First-principles data

At the DFT-LDA level, the hexagonal Cr2SbTe (11-20) surface (space group P-6m2) (8.0 Å slab) shows a net magnetization of 1.63 μB per atom.
According to DFT-LDA, Sn3SSe5 (space group P31m) has an effective mass of electrons of 0.31 m_0.
At the DFT (PBEsol) level, Pd shows a volume per atom of 14.5 Å³/atom. In the lab, it shows a volume of 14.71 Å³/atom (diffraction).
At the MACE-MPA-0 (machine-learned potential) level, hexagonal PtLi (space group P-6m2) shows a volume per atom of 14.4 Å³/atom. In the lab, it shows a volume of 13.62 Å³/atom (diffraction).